First-principles data

Formula; Symmetry; Method; Remark; Enthalpy of formation [eV atom⁻¹]; measured
HfZrTi2O8; C222; DFT (PBE); -; -3.22; -
rhombohedral lanthanum chromite; -; DFT (PBE); -; -2.81; LaCrO3 (Pnma): formation enthalpy = -1536 kJ/mol, or -3.184 eV/atom (298.15 K, from solid-state cell emf measured at 875-1175 K)
MgHg2O3; Cmc21; AM05; -; -1.24; -
ordered In0.5Ga0.5S; Pmn21; DFT (PBEsol); -; -0.57; -
Zr5C2As3; R-3m; MACE-MPA-0 (machine-learned potential); -; -0.93; -
IrCuAl; F-43m; PET-OMat-S (machine-learned potential); -; 0.00; -
LiPt6Cd; P4/mmm; PET-OMAD-S (machine-learned potential); -; -0.28; -
SrEuCuO4; I4mm; DFT-LDA; -; -2.38; -
ordered InSe0.75S0.25; P-6m2; r²SCAN+D3(BJ); -; -0.68; -
YScAl2N4; P2/m; PET-OMat-S (machine-learned potential); -; -1.40; -
KAlSn2O6; P4/mmm; MACE-MPA-0 (machine-learned potential); -; -1.47; -
ZnSnN2; R3m; PET-MAD-S 1.6 (machine-learned potential); -; -0.02; -
Ta2PtNiSi4; Pm; revPBE; doubtful: it includes the strain energy of another functional's geometry; -0.39; -
ordered In0.5Ga0.5Se; Pm; PBE+D3(BJ); -; -0.51; -
HfCd; P4/nmm; LAK; -; -0.04; -
SbNi3; Pmmn; MACE-MPA-0 (machine-learned potential); -; -0.15; formation enthalpy = -75.3 kJ/mol (δ)
ordered Ta1.5Nb0.5S5; P4mm; MACE-MPA-0 (machine-learned potential); -; -0.49; -
Ca5Si3; I4/mcm; MACE-MPA-0 (machine-learned potential); -; -0.49; formation enthalpy = -442 kJ/mol (give or take 0.036, at 298 K, from vapour pressures by Knudsen effusion)
AuInSTe; R3m; PBE+D3(BJ); -; -0.18; -
GaNbCGe; R3m; SevenNet-l3i5 (machine-learned potential); -; 0.15; -
Rb3Ni2ZnF9; P4/mmm; PBE+U; -; -2.69; -
NaBiS2; P4/mmm; r2SCAN meta-GGA; -; -0.79; -
In3Ga4AlN8; Pm; PET-OMat-S (machine-learned potential); -; -0.38; -
ScTaO4 (scandium tantalate); Cmc21; SevenNet-0 (machine-learned potential); -; -3.12; -
Hg4SSe2Te; Cm; PET-OMat-S (machine-learned potential); -; -0.11; -
RbTlTe; Pnma; PET-MAD-S 1.6 (machine-learned potential); -; -0.85; -
CdSnS2; R-3m; DFT (PBEsol); -; -0.48; -
PX-phase lead titanate; -; r2SCAN meta-GGA; doubtful: it includes the strain energy of another functional's geometry; -2.59; PbTiO3 (distorted CaTiO3 type, P4mm): formation enthalpy = -286.5 kcal/mol (298 K)
WSeTe; P-6m2; rev-vdW-DF2; -; -0.27; -
HfSnSe4; Imma; DFT (PBEsol); -; -0.77; -
ordered Cd0.8Hg0.2Se; I-4m2; PET-MAD-S 1.6 (machine-learned potential); -; -0.66; -
MnFePtNi; P4mm; DFT (PBE); doubtful: it includes the strain energy of another functional's geometry; -0.14; -